Calculations on GaB2N2P (P3m1) with MACE-MPA-0 (machine-learned potential) yield a mean atomic volume of 9.8 A^3/atom.
Calculations on MoVS4 (P-6m2) with PBE+D3(BJ) yield a mean atomic volume of 16.8 A^3/atom.
Calculations on RuCo3Si4 (R3) (+1% biaxial strain in the (0001) plane) with MACE-MPA-0 (machine-learned potential) yield a mean atomic volume of 11.6 A^3/atom.
Calculations on V2O5 (I4/mmm) (on the lattice of Ta2O5) with DFT-LDA yield an average nearest-neighbour interatomic distance of 1.896 angstrom and an average nearest-neighbor distance at the 5-coordinate V site of 1.906 angstrom.
Calculations on Ba3SrTa2O9 (P63/mmc) with r2SCAN meta-GGA yield a lattice constant a of 6.027 angstrom, a c lattice constant of 15.92 angstrom, a theoretical density of 6.667 g/cm³, an average nearest-neighbour interatomic distance of 2.165 angstrom, a min. Ba–1NN distance of 2.771 angstrom and a largest Ba–ligand distance in the first coordination shell of 3.035 angstrom. Experimentally, it has a = 6.079, c = 15.32 Å (diffraction).
With GGA-PBEsol, we obtain for BaW6O18 (P6mm) (+1.5% biaxial strain in the (0001) plane) a lattice strain perpendicular to the (0001) planes of -0.157 %.
Calculations on CoPtSi2 (Pmc21) (+2.25% biaxial strain in the (001) plane, other dimensions held) with MACE-MPA-0 (machine-learned potential) yield an elastic strain energy of 16.25 meV atom⁻¹ and an avg. in-plane stress (+ = tension) of 8.085 GPa.
With GGA-PBEsol, we obtain for Hf2CoNiSi2 (R3m) a density of states within about 0.2 eV of the Fermi energy of 1.238 states/eV per atom, an electron spin polarization in an energy window around EF of -18.47 % and a largest single-site spin moment (m_max) of 0.288 μ_B.
With r2SCAN+rVV10, we obtain for Ga2BN2Sb (P3m1) a mean atomic volume of 13.9 A^3/atom.
Calculations on CuCdSn2O6 (R3) (at 10 GPa) with GGA-PBEsol yield a lattice constant a of 5.348 angstrom, a c lattice constant of 13.77 angstrom, a theoretical density of 7.439 g/cm³, an average nearest-neighbour interatomic distance of 2.034 angstrom and an average nearest-neighbor distance at the 6-coordinate Cu site of 2.068 angstrom.
With DFT-LDA, we obtain for Sr2ZrTiO6 (P4/mmm) a calculated electronic band gap of 2.25 eV.
Calculations on quartz (silicon dioxide) (P3_221) with SevenNet-l3i5 (machine-learned potential) yield a mean atomic volume of 13.4 A^3/atom. Experiment gives it a volume of 12.54 Å³/atom (diffraction).
Calculations on ScNbO4 (P-4m2) (on the lattice of AlNbO4) with r2SCAN meta-GGA yield an orientationally averaged effective hole mass (harmonic average) of 1.152 m_0.
With PET-OMat-S (machine-learned potential), we obtain for Ga3SbSeTe5 (Cm) a minimum optical phonon frequency ω_min at the Γ point (imaginary modes negative) of -32.76 cm-1.
With MACE-MPA-0 (machine-learned potential), we obtain for Sn2PbSi (Pmm2) (+1.5% biaxial strain in the (001) plane) an elastic strain energy of 1.539 meV atom⁻¹ and an avg. in-plane stress (+ = tension) of 0.503 GPa.
With vdW-DF2, we obtain for NaAgNb2O6 (R3) (remark: doubtful: it includes the strain energy of another functional's geometry) a formation enthalpy of -2.51 eV atom⁻¹.
With GGA-PBEsol, we obtain for PtNi3Cu2Al4 (P3m1) a formation enthalpy of -0.43 eV atom⁻¹.
With GGA-PBEsol, we obtain for Hf3Co3GeSi2 (P-62m) (remark: doubtful: it includes the strain energy of another functional's geometry) a formation enthalpy of -0.79 eV atom⁻¹.
With GGA-PBE, we obtain for CsKTeCl6 (F-43m) (+2% uniaxial strain along [110], other dimensions held) (remark: doubtful) an orientationally averaged effective hole mass (harmonic average) of 2.520 m_0.
With Stillinger-Weber (force field), we obtain for Cd2SeTe (R3m) a mean atomic volume of 30.7 A^3/atom.
With DFT-LDA, we obtain for YScO3 (yttrium scandate) (P2/m) (-1% biaxial strain in the (001) plane) a calculated electronic band gap of 3.43 eV. As measured, YScO3 (amorphous) has a band gap of 6.0 eV (film).
With PET-OMat-S (machine-learned potential), we obtain for YAlS3 (Pm-3m) (at 2.5 GPa) a mean atomic volume of 19.2 A^3/atom.
Calculations on Pb8SSe4Te3 (P3m1) with DFT-LDA yield a me* of 0.41 m_0.
With GGA-PBEsol, we obtain for TiMoN2 (P-6m2) (+1.6% biaxial strain in the (0001) plane) a calculated electronic band gap of 0.00 eV.